DFT results

La3Ge2N3O4 (space group Immm) | MACE-MPA-0 (machine-learned potential) (remark: without LO-TO splitting) | maximum zone-center phonon frequency (no LO-TO splitting) 768 1/cm
cubic PbTiO3 (space group Pm-3m), at 3 GPa | DFT-PBE (remark: without LO-TO splitting) | maximum zone-center phonon frequency (no LO-TO splitting) 478 1/cm; vs measured: PbTiO3 (tetragonal, P4mm) at ambient pressure: highest zone-centre phonon = 794 cm⁻¹ (single crystal, A1(LO3) mode, Raman)
NbSe2, free-standing 2D crystal, biaxial strain ε∥ = +2.4% | DFT-PBE (remark: without LO-TO splitting) | maximum zone-center phonon frequency (no LO-TO splitting) 267 1/cm
As2Se3 (space group C2/m), +2% (100) biaxial strain | PET-OMat-S+D3(BJ) (machine-learned potential) (remark: without LO-TO splitting) | maximum zone-center phonon frequency (no LO-TO splitting) 240 1/cm
Pb2SnTiO6 (space group Pmm2) | MACE-MPA-0 (machine-learned potential) (remark: without LO-TO splitting) | maximum zone-center phonon frequency (no LO-TO splitting) 763 1/cm
B2 ScRu (space group Pm-3m), +3% uniaxial strain along [110], other dimensions held | DFT-PBEsol (remark: without LO-TO splitting) | maximum zone-center phonon frequency (no LO-TO splitting) 216 1/cm
ordered Ge0.25Si0.75 (space group P2/m), +0.5% uniaxial deformation along [100] | GFN1-xTB (tight binding) (remark: without LO-TO splitting) | maximum zone-center phonon frequency (no LO-TO splitting) 442 1/cm; vs measured: Ge0.25Si0.75 (diamond-type random alloy, Fd-3m): highest zone-centre phonon = 502 cm⁻¹ (film, 300 K, Raman scattering)
LaCu2Si2 (space group I4/mmm) | PET-MAD-S 1.6 (machine-learned potential) (remark: without LO-TO splitting) | maximum zone-center phonon frequency (no LO-TO splitting) 367 1/cm
In2PAs (space group P3m1) | GFN1-xTB (tight binding) (remark: without LO-TO splitting) | maximum zone-center phonon frequency (no LO-TO splitting) 345 1/cm
SnGe2O6 (space group C2) | MACE-MPA-0 (machine-learned potential) (remark: without LO-TO splitting) | maximum zone-center phonon frequency (no LO-TO splitting) 803 1/cm
TaWCN (space group P3m1) | PET-OMAD-S (machine-learned potential) (remark: without LO-TO splitting) | maximum zone-center phonon frequency (no LO-TO splitting) 644 1/cm
CuAlTi2O6 (space group R3), -3% uniaxial deformation along [1-100] | rigid-ion Morse (force field) (remark: without LO-TO splitting) | maximum zone-center phonon frequency (no LO-TO splitting) 862 1/cm